Calculations on CoNiAg$_{4}$ (P4/mmm, No. 123) (on the lattice of CoNiCu4) with HSE yield a calculated energy band gap of 0.0 eV. Calculations on Zn$_{2}$TiSnO$_{6}$ (R3, No. 146) with HSE yield a calculated energy band gap of 4.4 eV. Calculations on WS$_{3}$ (Imma, No. 74) with GFN1-xTB (tight binding) yield a calculated energy band gap of 0.0 eV. Calculations on NaTlZnS$_{2}$ (C2/m, No. 12) with GW (G₀W₀@HSE06) yield a calculated energy band gap of 2.5 eV. Calculations on Sn$_{7}$Se$_{2}$Te$_{5}$ (C2/m, No. 12) with r²SCAN yield a calculated energy band gap of 0.0 eV. Calculations on MgRuSn$_{2}$O$_{6}$ (C2/m, No. 12) with HSE yield a calculated energy band gap of 0.0 eV. Calculations on Co$_{2}$CuAl (I4/mmm, No. 139) with HSE (remark: doubtful: the cell isn't fully relaxed) yield a calculated energy band gap of 0.0 eV. Calculations on PbHgS2 (P3m1) with HSE12 yield a calculated energy band gap of 1.5 eV. With PBEsol0, we obtain for SnCl$_{4}$ (I$\bar{4}$2m, No. 121) a calculated energy band gap of 5.7 eV. With HSE, we obtain for AuSiAs (R3m, No. 160) (+3% uniaxial strain along [11-20], other dimensions held) a calculated energy band gap of 1.3 eV. Calculations on In$_{2}$Ga$_{4}$PAs$_{5}$ (Pmm2, No. 25) with evGW0@PBEsol yield a calculated energy band gap of 0.9 eV. With AM05, we obtain for Hf$_{4}$NiZn (Cmmm, No. 65) (on the lattice of Hf4PdZn) a calculated energy band gap of 0.0 eV. Calculations on SnGe2Si2 (R3m) with HSE yield a calculated energy band gap of 0.5 eV. Calculations on Ag$_{2}$GaAlO$_{4}$ (P$\bar{3}$m1, No. 164) with GGA-PBEsol yield a calculated energy band gap of 1.1 eV. With HSE06@PBE, we obtain for vacancy-ordered double perovskite Rb$_{2}$PdCl$_{6}$ (Fm$\bar{3}$m, No. 225) a calculated energy band gap of 2.4 eV. Calculations on MgCdSn$_{2}$P$_{4}$ (I$\bar{4}$, No. 82) with DD-RSH-CAM yield a calculated energy band gap of 1.6 eV. Calculations on In$_{2}$AlGaSe$_{4}$ (I$\bar{4}$2m, No. 121) (on the lattice of In2AlGaTe4) with LDA (remark: doubtful: the gap is so narrow that the bands may be crossed or inverted) yield a calculated energy band gap of 0.1 eV. Calculations on MgIrGa (I4mm, No. 107) (+2% biaxial strain in the (001) plane) with HSE yield a calculated energy band gap of 0.0 eV. With HSE06+D3, we obtain for Ga2PbBr6 (R3) a calculated energy band gap of 3.4 eV. With HSE, we obtain for BaAu$_{2}$O$_{4}$ (I4$_{1}$/a, No. 88) (-1.2% uniaxial strain along [001]) a calculated energy band gap of 3.2 eV. Calculations on Hg$_{3}$SSe$_{2}$ (P3m1, No. 156) (-2.4% uniaxial strain along [11-20]) with GAM yield a calculated energy band gap of 0.0 eV. With LDA (VWN), we obtain for YHfN (P-6m2) a calculated energy band gap of 0.0 eV. With SCAN+rVV10, we obtain for ZrNb$_{2}$N$_{3}$ (R32, No. 155) a calculated energy band gap of 0.0 eV. With HSE, we obtain for Ca$_{2}$CdSi (Fm$\bar{3}$m, No. 225) a calculated energy band gap of 0.0 eV. Calculations on RbRhSe$_{2}$ (R$\bar{3}$m, No. 166) (on the lattice of CsRhSe2) with DD-r²SCANH yield a calculated energy band gap of 1.5 eV. With PBEsol+DMFT, we obtain for YRu$_{2}$P$_{2}$ (I4/mmm, No. 139) a calculated energy band gap of 0.0 eV. Calculations on AuIn (P$\bar{1}$, No. 2) with r²SCAN yield a calculated energy band gap of 0.0 eV. In the lab, AuIn (phase not stated) shows a band gap of 0 eV (a metal, no gap). Calculations on Ti2Pt3 (I4/mmm) with GGA-PBEsol yield a calculated energy band gap of 0.0 eV. With AK13, we obtain for ordered MgS$_{0.6}$Se$_{0.4}$ (Cm, No. 8) (+2.4% biaxial strain in the (001) plane) a calculated energy band gap of 5.6 eV. Calculations on ZnPbBi$_{2}$ (I$\bar{4}$2d, No. 122) with GGA-PBEsol yield a calculated energy band gap of 0.0 eV. With GAM, we obtain for alpha-cristobalite GaPO$_{4}$ a calculated energy band gap of 4.4 eV. As measured, GaPO4 (P3121) has a band gap of 7.1 eV. With LDA, we obtain for HfSn$_{2}$S$_{6}$ (R$\bar{3}$, No. 148) a calculated energy band gap of 0.4 eV.